Ca3 S1 Si1 (space group P3m1) / PBEsol (remark: doubtful) / hole mass (harmonic mean over directions) 0.764 m_e
zinc-blende HgTe / PBEsol / volume 35 Å³ per atom [experiment: volume = 33.50 Å³/atom (diffraction)]
In3 O6 Sc1 (space group R3), shear strain of +1.5% between the [1-100] and [11-20] directions / HSE03 / theoretical band gap 3.3 eV
Co1 Cs1 F9 Zn3 (space group P-6c2) / PBE+U / net magnetic moment 0.2 μB per atom